ScRhPd2 in P4/mmm; r²SCAN (remark: without LO-TO splitting); highest phonon wavenumber at q = 0 (without LO–TO splitting) 225 cm^-1
Al2SSe2 in Imm2, No. 44; r²SCAN; E_f -1.1 eV/atom
NaScIn2Cl6 (sodium scandium indium chloride) in R3, No. 146; EV93 (remark: doubtful); hole effective mass (harmonic mean over directions) 1.704 m0
B2Ba2MgS6 in C2/m, No. 12; r²SCAN+D3(BJ); hole effective mass (harmonic mean over directions) 0.751 m0
Li2MgBr3Cl in Amm2; PBEsol; hole effective mass (harmonic mean over directions) 0.892 m0; shear modulus (VRH average) 14.76 GPa; Hill-averaged Young's modulus 36.40 GPa; largest normal-mode wavenumber at the simulation cell's Brillouin-zone center 349.7 cm^-1; excess enthalpy over a mechanical mixture of Cmmm Li2MgBr4 and Cmmm Li2MgCl4 4.714 meV per atom; Poisson's ratio (Voigt–Reuss–Hill average) 0.233
Ba2HN2 in C2/c, No. 15; HSE06; V/N 21 Å³/atom
MgY2S3 (magnesium yttrium sulfide) in P-3m1, No. 164; r²SCAN; electronic density of states near the Fermi level (within about 0.2 eV) 0.280 states/eV per atom; direction-averaged Drude plasma frequency 3.501 eV; Drude ħω_p (ab-plane component) 4.215 eV; free-carrier plasma energy in the c direction 1.116 eV; bulk resistivity × MFP, directional mean 24.48 10⁻¹⁶ Ω m²; resistivity–mean free path product in the basal plane 17.16 10⁻¹⁶ Ω m²
GaAl2N3 (gallium aluminum nitride) in I-4m2, No. 119; PBEsol on HSE06 bands + SOC; hole drift mobility μp (⊥ c, T = 300 K) 53.67 cm² V⁻¹ s⁻¹; 300 K hole mobility along the crystallographic c axis 40.22 cm² V⁻¹ s⁻¹; μp (∥ stress, 300 K) 40.22 cm² V⁻¹ s⁻¹; mean hole mobility transverse to the applied stress at room temperature 53.67 cm² V⁻¹ s⁻¹
Li2HfI6 in R-3; PET-OMAD-S+D3(BJ) (machine-learned potential); lowest zone-center optical phonon frequency (negative if imaginary) 54.37 cm^-1
intermetallic NaIr2 in Fd-3m, No. 227; HSE06; lowest zone-center optical phonon frequency (negative if imaginary) -75.62 cm^-1
CdZnTe2 (cadmium zinc telluride) in R3m, No. 160, sheared by +2.25% between the [1-100] and [0001] axes; PBEsol on HSE06 bands + SOC; orientation-averaged electron mobility at room temperature 1048 cm² V⁻¹ s⁻¹; isotropically averaged hole mobility (T = 300 K) 137.9 cm² V⁻¹ s⁻¹
intermetallic LiZrBi in P4/nmm, No. 129, fixed ScZrBi cell; PBEsol; electronic density of states near the Fermi level (within about 0.2 eV) 1.036 states/eV per atom
intermetallic Sc5Cr in Cmmm, No. 65; HSE06 (remark: not the ground state; doubtful); E_f 0.0 eV/atom
ZrTa2C in P63/mmc; HSE06; electronic density of states near the Fermi level (within about 0.2 eV) 0.707 states/eV per atom
intermetallic CoAl2 in Fm-3m, No. 225; PBEsol; C44 48.75 GPa; Poisson's ratio (Voigt–Reuss–Hill average) 0.316; longitudinal wave velocity of the polycrystalline aggregate 6.770 km/s; speed of sound (shear waves, polycrystal) 3.514 km/s; elastic-constant Debye temperature TD 478.3 K
SrCaIn4O8 (strontium calcium indium oxide) in F-43m, No. 216; BLYP; mean clamped-ion dielectric constant 3.921; long-wavelength index of refraction (isotropic average) 1.980; linear birefringence (e-ray index minus o-ray index) 0.000
intermetallic Mn2CoSn in F-43m, No. 216, (111) plane strained biaxially by +1%; HSE06 (remark: doubtful: the run may have ended in a false, metastable or unconverged electronic or spin state); total magnetic moment per atom 2.3 Bohr magnetons per atom; vs experiment: unstrained Mn2CoSn (F-43m): saturation moment per atom = 0.745 μB (polycrystal, 5 K, SQUID)
Ag2AlBTe2Se2 in C2; PET-OMAD-S (machine-learned potential); speed of sound (shear waves, polycrystal) 1.469 km/s; elastic-constant Debye temperature TD 171.8 K
Ti3O in R-3c; r²SCAN (remark: without LO-TO splitting); highest phonon wavenumber at q = 0 (without LO–TO splitting) 538 cm^-1
PbO2 (lead oxide) in I4_1/amd, No. 141, (100)-plane biaxial strain: +3%, cell clamped out of plane; WC; electronic density of states near the Fermi level (within about 0.2 eV) 0.736 states/eV per atom
Sr2RuGa in R3m, at 3 GPa; HSE06 (remark: without LO-TO splitting); highest phonon wavenumber at q = 0 (without LO–TO splitting) 264 cm^-1
Sc3S4 in C2/m; HSE12s; calculated electronic band gap 0.0 eV
intermetallic VFeCoIn in F-43m, No. 216; PBEsol (remark: not the ground state); electronic density of states near the Fermi level (within about 0.2 eV) 0.831 states/eV per atom; mean Fermi velocity ⟨vF⟩ 1.547 10⁵ m/s; spin polarization near EF 73.96 %; shear modulus (VRH average) 44.17 GPa; Hill-averaged Young's modulus 123.3 GPa; C11 227.3 GPa
CdMgPbSe4Zn in I-4, No. 82; PBEsol; static relative permittivity 11